Computed values

At the r2SCAN+rVV10 shifted to the HSE06 gap level, C21H19P [P1] shows a static refractive index n(0) of 1.87, an electronic part of the relative permittivity (ε_el) of 3.49, an optical constant n at 589 nm of 1.94, a static electronic birefringence of 0.209, a refractive-index anisotropy at 589 nm of 0.258 and an Abbe coefficient of 16. At the r2SCAN shifted to the HSE06 gap level, ZnY2BaO5 [#62] shows a n_a(589 nm) of 2.02, an index of refraction for b-polarized light (589 nm) of 2.01 and a RI at 589 nm (along c) of 2.01. According to r2SCAN meta-GGA, GaIn2Ti5 [#139] has a Ti 3d electron count per atom (filled states) of 2.9, an occupied Ti 3d band centre relative to E_F of -1.28 eV, an In 5s electron count per atom (filled states) of 1.1, an occupied In 5s band centre relative to E_F of -6.32 eV, an In 5p electron count per atom (filled states) of 2.5 and an occupied In 5p band centre relative to E_F of -3.23 eV. According to r2SCAN+U shifted to the HSE06 gap, Mn3OF5 [#12] has an index of refraction for b-polarized light (589 nm) of 1.57, a n(589 nm) at 43° from the a axis of 1.94 and a refractive index at 22° from [001] at a wavelength of 589 nm of 2.50. According to r2SCAN meta-GGA, InCo4La7Ge12 [#83] has a principal EFG component V_zz at the Co site of 1.73 ×10²¹ V/m², an EFG asymmetry parameter η at the Co site of 0.67, a magnitude of C_Q(Co) of 17.6 MHz, a highest Co NQR frequency of 3.59 MHz, a principal EFG component V_zz at the In site of -10.5 ×10²¹ V/m² and an EFG asymmetry parameter η at the In site of 0.00. At the r2SCAN+rVV10 level, PaSc2Rb2Te6 [#12] shows a Te 5s electron count per atom (filled states) of 1.7, a centroid of the occupied Te 5s PDOS (E_VBM = 0) of -10.95 eV, a Te 5p electron count per atom (filled states) of 4.7 and a centroid of the occupied Te 5p PDOS (E_VBM = 0) of -2.56 eV. According to HSE06 hybrid DFT, Np2LiK3Se6 [#12] has a calculated bandgap of 2.3 eV. At the r2SCAN meta-GGA level, Zn3IrNi4 [#51] shows a calculated bandgap of 0.0 eV. According to HSE06 hybrid DFT, ReNbNa2O6 [#14] has a calculated E_g (direct) of 0.58 eV. At the r2SCAN shifted to the HSE06 gap level, NpBeBaN3 [#2] shows a refractive index at 32° from [001] at a wavelength of 589 nm of 2.38, a n(589 nm) at 39° from the a axis of 2.81 and a n(589 nm) at 51° from the a axis of 2.91. According to r2SCAN meta-GGA, Ac2PbCaO6 [#14] has a m_h* (15° from c*) of 1.4 m₀, a hole effective mass along the b axis of 1.5 m₀ and a hole effective mass at 15 degrees from the crystallographic a direction of 2.1 m₀. At the r2SCAN meta-GGA level, Zn2Pd7Ca3 [#166] shows a L* value of 81, a CIE a* of 2, a CIE b* of 3 and a C* of 4. According to r2SCAN meta-GGA, PtSc6As2 [#189] has a total spin magnetic moment with spin-orbit coupling of 4.61 μB per formula unit. According to r2SCAN meta-GGA, Ta2SiH [I4/mcm] has an average imaginary part of the interband relative permittivity (800–2500 nm) of 27. At the r2SCAN+rVV10 level, AlCd2NaSe4 [#121] shows a principal EFG component V_zz at the Al site of 0.27 ×10²¹ V/m², an EFG asymmetry parameter η at the Al site of 0.00, a magnitude of C_Q(Al) of 0.962 MHz, a highest Al NQR frequency of 0.289 MHz, a principal EFG component V_zz at the Se site of -16.2 ×10²¹ V/m² and an EFG asymmetry parameter η at the Se site of 0.01. According to r2SCAN+U+rVV10, Mn3GeBr8 [#166] has a magnitude of C_Q(Ge) of 3.41 MHz and a highest Ge NQR frequency of 0.568 MHz. According to r2SCAN meta-GGA, In4Au3MgSr2 [#115] has an Au–In nearest-neighbor distance of 2.72 Å, a Mg–In nearest-neighbor distance of 2.86 Å and a Sr–Au nearest-neighbor distance of 3.44 Å. According to r2SCAN meta-GGA, RbPdH2F8 [P-1] has a m_e* at 12° from b of 3.1 m₀ and an effective mass m_n* for electrons 11° away from the a axis of 17 m₀. According to r2SCAN+rVV10, Mn3Cs2S4 [#21] has a cell volume per atom of 26 Å3/atom. In the lab, Mn3Cs2S4 (Ibam) shows a volume of 26.86 Å³/atom (diffraction). According to r2SCAN meta-GGA, ScHf7 [Immm] has a R at λ = 450 nm of 54 %, a R at λ = 550 nm of 56 %, a R at λ = 633 nm of 58 % and a R at λ = 650 nm of 58 %. According to r2SCAN+rVV10, Bi2CoLa4 [#139] has a calculated bandgap of 0.0 eV. At the r2SCAN+U+rVV10 level, FeMnTlCl6 [#149] shows a net magnetization of 0.0 μ_B/atom. According to r2SCAN meta-GGA, Al2Pd5Ge [#55] has an enthalpy of formation of -0.7 eV per atom. According to r2SCAN meta-GGA, MoTiB3 [#63] has a principal EFG component V_zz at the Ti site of 1.04 ×10²¹ V/m², an EFG asymmetry parameter η at the Ti site of 0.19, a magnitude of C_Q(Ti) of 6.20 MHz, a highest Ti NQR frequency of 1.32 MHz, a principal EFG component V_zz at the Mo site of 3.40 ×10²¹ V/m² and an EFG asymmetry parameter η at the Mo site of 0.23. At the r2SCAN meta-GGA level, Li4Pt2AlGe [P-4m2] shows a partial DOS of Pt 5d states at E_F per eV and Pt atom of 0.30, a partial DOS of Al 3p states at E_F per eV and Al atom of 0.61, a partial DOS of Ge 4s states at E_F per eV and Ge atom of 0.047 and a partial DOS of Ge 4p states at E_F per eV and Ge atom of 0.71. At the r2SCAN+U+rVV10 level, MnZnKCl5 [#15] shows a Cl 3p electron count per atom (filled states) of 5.7 and a centroid of the occupied Cl 3p PDOS (E_VBM = 0) of -2.13 eV. At the r2SCAN meta-GGA level, MgPtIrO6 [P-31c] shows a mean Ir spin moment together with the spin it induces in its surroundings of 2.86 Bohr magnetons. According to r2SCAN with spin–orbit coupling, CaFr2I2Cl2 [#139] has a r2SCAN-calculated gap including spin-orbit effects of 4.49 eV. According to r2SCAN meta-GGA, ScMn6Sn2Ge4 [P6/mmm] has a partial DOS of Sc 3d states at E_F per eV and Sc atom of 0.42, a partial DOS of Mn 3d states at E_F per eV and Mn atom of 0.46, a partial DOS of Sn 5s states at E_F per eV and Sn atom of 0.012, a partial DOS of Sn 5p states at E_F per eV and Sn atom of 0.094, a partial DOS of Ge 4s states at E_F per eV and Ge atom of 0.010 and a partial DOS of Ge 4p states at E_F per eV and Ge atom of 0.15. According to r2SCAN meta-GGA, CrSbS2 [R-3m] has an unscreened Drude plasma frequency ħω_p of 4.91 eV, a minimum unscreened ħω_p over polarizations of 1.10 eV, a lowest plasmon energy ħω_pl of 19.85 eV, an interband absorption onset energy of 0.73 eV, a total solar absorptance of an opaque surface of 49 % and a T_lum (film thickness 10 nm) of 35 %. According to r2SCAN+rVV10, ZrSe2Br2 [P-1] has an electron band mass of 3.00 m₀. At the r2SCAN meta-GGA level, AlAg2AsS4 [#1] shows a density of states effective mass for electrons of 1.2 m₀, an effective density of states in the conduction band at 300 K of 3.5e+19 cm⁻³, an energy separation between the two lowest conduction bands of 0.49 eV, a m_h* of 2.1 m₀, a valence-band density-of-states effective mass of 3.7 m₀ and a N_v at 300 K of 1.8e+20 cm⁻³.